Within r2SCAN+U, Na7Fe2O2F9 in C2/m is found to have a net magnetization of 0.0 μB/atom.
In the lab, K2ZnBr4 (P21) shows a volume of 32.63 Å³/atom (144 K, diffraction). ferroelectric alpha-K$_{2}$ZnBr$_{4}$ was studied in HSEsol, where its V/N equals 34 Å³/atom.
Within r2SCAN, Pt$_{4}$B in Pmma is found to have a density of 18.15 g/cm3, a crystal binding energy relative to isolated atoms of 5.96 eV atom⁻¹ and a D(E$_{F}$) of 0.56 per eV per atom.
CsCr$_{2}$F$_{5}$ in P$\bar{6}$2m was studied in r2SCAN+U, where its V/N equals 17 Å³/atom.
CsNi$_{2}$S$_{2}$ in I4/mmm was studied in r2SCAN, where its V/N equals 21 Å³/atom.
Be2MnF6 in C2/c was studied in r2SCAN+U (remark: the magnetic order is undecided), where its net magnetization equals 0.6 μB/atom.
Within r2SCAN+rVV10, RaMg2Bi2 in P-3m1 is found to have a density of 6.54 g/cm3, a decomposition energy (negative if stable) of -96 meV/atom and a crystal binding energy relative to isolated atoms of 2.82 eV atom⁻¹.
Within r2SCAN+rVV10, BaB$_{2}$O$_{4}$ in Pbcn is found to have a net magnetization of 0.0 μB/atom.
Within HSEsol, Pb$_{2}$InCl$_{5}$ in Amm2 is found to have a calculated energy gap of 2.5 eV.
Within PBE, RbSbS$_{2}$ in P$\bar{1}$ is found to have a calculated energy gap of 1.9 eV.
Cs$_{4}$FeSbCl$_{12}$ in P4/mmm was studied in r2SCAN+U+rVV10, where its calculated energy gap equals 1.0 eV.
TiTeBr in Pm was studied in r2SCAN, where its calculated direct band gap equals 0.22 eV.
K$_{2}$CoFe$_{2}$O$_{6}$ in C222 was studied in r2SCAN+U, where its density equals 3.04 g/cm3.
Within r2SCAN, MnPbAs in P4/nmm is found to have a V/N of 23 Å³/atom.
Cu$_{2}$TiTe$_{3}$ in C2/m was studied in PBE, where its density equals 6.45 g/cm3, its decomposition energy (negative if stable) equals -21 meV/atom, its crystal binding energy relative to isolated atoms equals 3.68 eV atom⁻¹ and its D(E$_{F}$) equals 0.08 per eV per atom.
Within r2SCAN, NbOsB in Pmma is found to have a density of 13.23 g/cm3, a decomposition energy (negative if stable) of 21 meV/atom, a crystal binding energy relative to isolated atoms of 7.48 eV atom⁻¹ and a D(E$_{F}$) of 0.44 per eV per atom.